Simulation summary

Cd2Cs2O3 (C2/m) by r2SCAN+rVV10 -> volume 21.1 Å³ per atom
ThGeF8 (P4/nbm) by r2SCAN+rVV10 -> volume 14.2 Å³ per atom
InZrF7 (P21) by r2SCAN+rVV10 -> volume 13.7 Å³ per atom
TaLi3O4 (P2/c) by r²SCAN -> volume 9.3 Å³ per atom [measured: volume = 9.40 Å³/atom (diffraction)]
YZr2AlN (Cmcm) by r²SCAN -> volume 18.8 Å³ per atom
PtTe2 (P-3m1) by rev-vdW-DF2 -> volume 25.1 Å³ per atom [measured: volume = 24.43 Å³/atom (diffraction)]
trirutile-type Ta2MgO6 by r²SCAN -> volume 11.4 Å³ per atom [measured: volume = 11.38 Å³/atom (diffraction)]
CdPdEu (Pnma) by r²SCAN -> volume 23.3 Å³ per atom [measured: volume = 23.61 Å³/atom (diffraction)]
ZnNbB (Cmcm) by r²SCAN -> volume 12.6 Å³ per atom
Ni3Gd5 (P63/mcm) by r²SCAN -> volume 23.2 Å³ per atom
EuLaN2 (R-3m) by r²SCAN -> volume 17.4 Å³ per atom
RhScSb (F-43m) by r²SCAN -> volume 20.7 Å³ per atom
Ru2ScY2 (I4/mmm) by r²SCAN -> volume 21.3 Å³ per atom
Ag3ICl2 (Cmcm) by r2SCAN+rVV10 -> volume 23.4 Å³ per atom
AlNdTeO6 (P312) by PBEsol -> volume 12.6 Å³ per atom
CoThP (Pnma) by r²SCAN -> volume 18.2 Å³ per atom
Pt2LaGe2 (P21/c) by r²SCAN -> volume 19.5 Å³ per atom
Be2DySi2 (I4/mmm) by r²SCAN -> volume 14.6 Å³ per atom
IrB3S3 (Cm) by r²SCAN -> volume 12.2 Å³ per atom
Al2LiPN4 (I-42m) by r²SCAN -> volume 9.8 Å³ per atom
Pd2LuCa (Fm-3m) by r²SCAN -> volume 20.5 Å³ per atom
fluorite-type DyH2 by r²SCAN -> volume 11.6 Å³ per atom [measured: volume = 11.72 Å³/atom (diffraction)]
Rh3Be2Ge (P-3m1) by r²SCAN -> volume 11.7 Å³ per atom
CsZn2AlS4 (Ima2) by r2SCAN+rVV10 -> volume 27.8 Å³ per atom